DFT results

Task: estimate the MACE-MPA-0+D3(BJ) (machine-learned potential) result for TiSiO4 (titanium orthosilicate) (Cmmm) (biaxially strained by +1% in the (001) plane).
Answer: cell volume per atom 9 A^3/atom

Q: What does PBE+U give for ordered Sr0.5Ca0.5TiO3 (P4mm) (using the SrPbTi2O6 cell parameters) (remark: doubtful)?
A: The CBM effective mass is 0.71 m_e.

Task: estimate the LDA result for ordered MoSeTe0.25S0.75 (Cm).
Answer: harmonic mean of the directional hole effective masses 0.982 m_e

Task: estimate the PET-OMat-S (machine-learned potential) result for PbGa2O4 (Cc) (biaxially strained by +1.5% in the (001) plane).
Answer: strain energy 2.762 meV/atom and average in-plane stress (tensile positive) 1.829 GPa

Q: What does PBE give for tetrataenite (NiFe) (biaxially strained by +1% in the (001) plane)?
A: The a-axis lattice constant is 2.543 Å, the unit cell dimension c is 3.549 Å, the theoretical density is 8.288 g/cm3, the mean NN distance is 2.526 Å, the shortest Ni nearest-neighbour distance is 2.526 Å and the first-shell Ni bond distance (max.) is 2.543 Å.
Experimentally, unstrained NiFe (tetrataenite, P4/mmm) has a density of 8.275 g/cm³ (calculated from cell). Experimentally, unstrained NiFe (tetrataenite, tetraauricupride type, P4/mmm) has a = 2.533, c = 3.582 Å (primitive tetragonal cell, Z=1).

Q: What does PBE give for ReFeAs (P-62m) (2.5 GPa)?
A: The ΔV/V_0 is -0.978 %.

Q: What does MACE-MPA-0 (machine-learned potential) give for Ba2ZnAsBi (Ima2)?
A: The arithmetic mean of the Voigt and Reuss shear moduli is 14.64 GPa, the Young's modulus (Voigt–Reuss–Hill average) is 38.06 GPa, the VRH Poisson's ratio is 0.300, the v_L (polycrystal) is 2.940 km s⁻¹, the v_t (polycrystal) is 1.572 km s⁻¹ and the Debye temperature from elastic constants is 159.8 K.

Task: estimate the PBEsol result for Cu9InSn2 (P2).
Answer: ⟨d_NN⟩ (Cu site, 12-fold coordination) 2.695 Å

Q: What does PBE+D3(BJ) give for Sn4S5Se3 (P3m1) (+2.4% biaxial strain in the (0001) plane) (remark: doubtful)?
A: The harmonic mean of the directional hole effective masses is 0.616 m_e.

Q: What does LAK give for Zr10AlGaSb6 (P-31m)?
A: The near-Fermi-level density of states (DOS, window half-width ≈ 0.4 eV) is 0.432 states/eV per atom.

Q: What does PBE+D3(BJ) give for beta-elemental tin (I41/amd) (uniaxially strained by -2.4% along [110], zero transverse strain)?
A: The near-Fermi-level density of states (DOS, window half-width ≈ 0.2 eV) is 0.455 states/eV per atom, the average v_F is 13.01 10⁵ m/s, the strain energy is 5.257 meV/atom and the uniaxial stress (+ tensile, − compressive) is -2.466 GPa.

Task: estimate the PBEsol result for ordered In0.5Al0.5P (P-6m2).
Answer: enthalpy of formation -0.1 eV/atom

Task: estimate the r2SCAN result for Zn2AsBr (R3m) (uniaxial [11-20] strain of +0.75%).
Answer: cell volume per atom 26 A^3/atom

Q: What does r2SCAN give for ScNi2In (Fm-3m)?
A: The near-Fermi-level density of states (DOS, window half-width ≈ 0.2 eV) is 0.607 states/eV per atom and the average v_F is 5.019 10⁵ m/s.

Task: estimate the PBEsol result for SnSi3C4 (P3m1).
Answer: cell volume per atom 12 A^3/atom

Task: estimate the PBE result for Pt3PdGeSi3 (Pm) (uniaxial [010] strain of -3.6%).
Answer: theoretical bandgap 0.0 eV

Q: What does PBEsol give for Bi2SbS3 (P-3m1) (1 GPa) (remark: doubtful)?
A: The DOS at E_F is 0.506 states/eV per atom.

Task: estimate the PBE+D3(BJ) result for ScTaSe2Te2 (P3m1) (+1% uniaxial strain along [11-20]).
Answer: mean strain normal to the load axis -0.337 %

Task: estimate the HSE06 result for SrTiO3 (strontium titanium trioxide) (Amm2) (uniaxial [100] strain of +0.8%) (remark: doubtful: the cell may not be fully relaxed).
Answer: theoretical bandgap 3.4 eV
Measurements on unstrained SrTiO3 (Pm-3m) find a band gap of 3.2 eV (bulk).

Q: What does PBE give for NaCuSe (P4/nmm)?
A: The cell volume per atom is 19 A^3/atom.
As measured, it has a volume of 19.11 Å³/atom (diffraction).

Q: What does PET-OMat-S (machine-learned potential) give for Ba4Y2ScSbSe10 (Cm) (remark: without LO-TO splitting)?
A: The ω_max(Γ) is 300 1/cm.

Q: What does MACE-MPA-0 (machine-learned potential) give for PbSiO3 (Pm-3m) (+2.25% shear strain between [001] and [110])?
A: The strain energy is 2.836 meV/atom and the σ_shear is 3.779 GPa.

Q: What does optB88-vdW give for AuGaTe2 (P-3m1)?
A: The near-Fermi-level density of states (DOS, window half-width ≈ 0.2 eV) is 0.529 states/eV per atom and the average v_F is 6.487 10⁵ m/s.

Task: estimate the PBEsol result for SnCuPF (P4/mmm).
Answer: bulk modulus 81 GPa

Q: What does PW91 give for Al2B3N4P (Imm2) (remark: doubtful)?
A: The harmonic mean of the directional hole effective masses is 0.425 m_e.

Q: What does PBEsol give for body-centered cubic elemental tantalum?
A: The bulk modulus is 208 GPa.
In the lab, it shows a bulk modulus of 196.1 GPa (300 K, from single-crystal elastic constants).

Task: estimate the PBE result for cubic rubidium silicofluoride.
Answer: static k value 6

Q: What does r²SCAN+rVV10 give for LaYAl2O6 (I-42m) (remark: doubtful)?
A: The harmonic mean of the directional hole effective masses is 1.132 m_e.

Q: What does PBEsol give for CsRbGeI6 (F-43m) (remark: doubtful)?
A: The stiffness matrix element C11 is 9.81 GPa, the stiffness matrix element C12 is 12.85 GPa and the stiffness matrix element C44 is 7.26 GPa.

Q: What does r2SCAN give for ordered Si2.25Ge0.75N4 (P1) (biaxially strained by -1.5% in the (100) plane)?
A: The lowest zone-centre optic mode frequency (negative when imaginary) is 157.2 1/cm, the orientationally averaged electronic relative permittivity ε_r,∞ is 4.171 and the n_∞ (orientational average) is 2.042.

Task: estimate the PBEsol result for ordered Ta0.6Nb0.4C (Cm) (uniaxial [001] strain of +1%).
Answer: first-shell Ta bond distance (max.) 2.274 Å and mean strain normal to the load axis -0.344 %

Task: estimate the PBEsol result for Ba2Zr2Ti3O12 (R-3) (uniaxial [11-20] strain of +1.5%) (remark: doubtful).
Answer: CBM effective mass 2.21 m_e